DFT results

1. SC16 gallium(III) arsenide, -1% [110] uniaxial strain: HISS calculated E_g^dir 0.304 eV, E_strain 1.077 meV per atom, stress along the uniaxial loading direction (positive for tension) -1.599 GPa; vs observed: unstrained GaAs (sphalerite, F-43m): band gap 1.43 eV (at Γ)
2. C6H14N2O10 (space group P-1): DFT-PBEsol calculated E_g^dir 2.560 eV
3. C5FeO5 (space group C2/c), -2.4% biaxial strain in the (100) plane: rVV10 calculated E_g^dir 3.366 eV
4. monoclinic BaPd₂S₄ (space group P2₁/m), +0.8% equibiaxial strain in (001): DFT (r2SCAN) calculated E_g^dir 1.332 eV
5. Mg2Ti3O8 (space group C2/m): DFT (r2SCAN) calculated E_g^dir 3.064 eV
6. Li2HgSiS2Se2 (space group Fmm2): TASK calculated E_g^dir 2.289 eV
7. tetragonal ordered W₀.₇₅Mo₀.₂₅O₃ (space group I4mm), -1% equibiaxial strain in (110): GW (G0W0 from r2SCAN) calculated E_g^dir 1.130 eV
8. Ga4AlBAs6 (space group P3m1), on the lattice of Ga4AlBP6: r2SCAN0 calculated E_g^dir 1.907 eV
9. hexagonal SSeSnZn (space group P6₃mc), +1% equibiaxial strain in (0001): MS-PBEl calculated E_g^dir 1.214 eV
10. Sc4P2SbAsO16 (space group Immm), +2.4% uniaxial strain along [010], other dimensions held: DFT (r2SCAN) calculated E_g^dir 1.575 eV
11. rhombohedral CuI₅Na₄ (space group R3̄m): hybrid DFT (HSE06) calculated E_g^dir 3.401 eV
12. triclinic C₁₀H₆S₂ (space group P1̄), constrained to the C₁₀H₆Se₂ lattice: M05-2X calculated E_g^dir 5.756 eV
13. monoclinic C₂H₆Zn (space group P2₁/c), at p = 0.5 GPa: DD-RSH-CAM calculated E_g^dir 7.277 eV
14. tetragonal Cs₂NaO₄Sb (space group I4̄), at p = 2 GPa: revM11 calculated E_g^dir 9.939 eV
15. tetragonal ordered Cs₀.₂₅Rb₀.₂₅K₀.₅CaAs (space group I4mm): DFT-PBEsol calculated E_g^dir 1.500 eV
16. CuNbO3 (space group C2/m), +0.5% uniaxial strain along [001]: DFT (r2SCAN) calculated E_g^dir 1.306 eV; vs observed: unstrained CuNbO3 (C2/m): smallest direct gap 2.09 eV (powder, diffuse reflectance)
17. Fr2NaLiS2 (space group P-4m2): hybrid DFT (HSE06) calculated E_g^dir 3.134 eV, hole effective mass m_h* harmonically averaged over directions 1.236 mₑ
18. monoclinic S₇Y₂Zr₂ (space group C2/m): optB88-vdW calculated E_g^dir 1.679 eV
19. cubic HgPb₃S₄ (space group P4̄3m): LC-ωPBE calculated E_g^dir 6.137 eV
20. trigonal CaF₆LuNa (space group P3): PBE0-1/3 calculated E_g^dir 11.55 eV
21. tetragonal ordered PbS₀.₂₅Te₀.₇₅ (space group P4/mmm), +2% [001] uniaxial strain: GLLB-SC calculated E_g^dir 0.711 eV
22. monoclinic ordered Cd₀.₂Zn₀.₈Se₀.₆Te₀.₄ (space group Cm): hybrid DFT (HSE06) calculated E_g^dir 1.724 eV
23. monoclinic C₁₀H₁₀Br₆IN₂P (space group C2/m), at p = 1 GPa: GW (G0W0 from r2SCAN) calculated E_g^dir 2.726 eV
24. rhombohedral Al₂BaBi₂O₇ (space group R32): DFT (r2SCAN) calculated E_g^dir 3.869 eV